First-principles data

InNiAuPd [Pmmm, No. 47] was studied in DFT-r2SCAN, where its crystallographic density D_x equals 12.73 g/cm^3, its ⟨d_NN⟩ equals 2.757 Å, its cell parameter a equals 3.782 Å, its unit-cell edge length b equals 4.013 Å, its c lattice constant equals 4.100 Å and its mean bond length between the Ni site and its 12 nearest neighbours equals 2.805 Å.
Zn2Pt6N [Fm-3m, No. 225] was studied in DFT-PBEsol, where its density of states N(E) averaged over approximately E_F ± 0.2 eV equals 0.576 states/eV per atom, its elastic stiffness coefficient c11 equals 280.6 GPa, its elastic stiffness coefficient c12 equals 210.9 GPa and its elastic stiffness coefficient c44 equals -8.04 GPa.
Within r2SCAN+SOC, M'-LuTaO4 [P2/c] (+1.2% biaxial strain in the (100) plane) is found to have a computed band gap E_g of 4.58 eV.
Within DFT-r2SCAN, LaBaN4 [C2, No. 5] is found to have a volume per atom of 16.3 A^3/atom.
SnRb2BrI3 [Immm, No. 71] was studied in DFT-r2SCAN, where its volume per atom equals 47.3 A^3/atom.
carbon dioxide (CO2) [Ibam, No. 72] was studied in DFT-PBEsol, where its crystallographic density D_x equals 3.111 g/cm^3, its ⟨d_NN⟩ equals 1.374 Å, its cell parameter a equals 4.136 Å, its unit-cell edge length b equals 9.069 Å, its c lattice constant equals 7.516 Å and its mean bond length between the C site and its 4 nearest neighbours equals 1.390 Å. As measured, CO2 (dry ice, Pa-3) has a density of 1.56 g/cm³.
Within DFT-PBEsol, Ga2AgNi2 [P-3m1, No. 164] is found to have a bulk elastic modulus of 136 GPa.
RbNa2OCl [P4/mbm] was studied in LDA (VWN), where its effective mass of electrons equals 0.35 m_0.
YCsSe2 [P-3m1, No. 164] was studied in DFT-r2SCAN, where its formation energy per atom equals -2.00 eV/atom.
Within DFT-PBEsol, NiTaGe [P6_3mc, No. 186] is found to have a density of states N(E) averaged over approximately E_F ± 0.2 eV of 0.498 states/eV per atom, an arithmetic mean of the Voigt and Reuss shear moduli of 93.27 GPa, an E_VRH of 240.1 GPa, an elastic stiffness coefficient c11 of 329.6 GPa, an elastic stiffness coefficient c12 of 142.0 GPa and an elastic stiffness coefficient c13 of 119.8 GPa.
VFe2Ga [Fm-3m] was studied in PET-OMAD-S (machine-learned potential) (remark: without LO-TO splitting), where its highest-frequency Γ mode without LO–TO splitting equals 296 cm-1.
MnSrGe [P4/nmm, No. 129] was studied in AM05, where its density of states N(E) averaged over approximately E_F ± 0.2 eV equals 0.646 states/eV per atom, its spin polarization ratio near the Fermi energy equals -34.23 % and its maximum spin magnetic moment on a single atom equals 2.245 μ_B. Experiment gives MnSrGe (P4/nmm) an ordered moment of 3.29 μB (for Mn, at a low temperature, by neutron diffraction).
NbLa2LiO6 [P2_1/c, No. 14] (+1.5% shear strain between [001] and [010]) was studied in PET-OMAD-S+D3(BJ) (machine-learned potential) (remark: without LO-TO splitting), where its highest-frequency Γ mode without LO–TO splitting equals 681 cm-1.
AlO [I4/mmm] was studied in BEEF-vdW, where its formation energy per atom equals -2.38 eV/atom.
ordered Sn0.5Ge0.25Si0.25 [I-42d, No. 122] was studied in PET-OMat-S (machine-learned potential), where its volume per atom equals 29.0 A^3/atom.
Within PET-OMat-S (machine-learned potential), Cd3ZnBa [I4mm, No. 107] (on the lattice of BaZnIn3) is found to have a lowest ω_opt(Γ) (< 0 if imaginary) of 43.25 cm-1.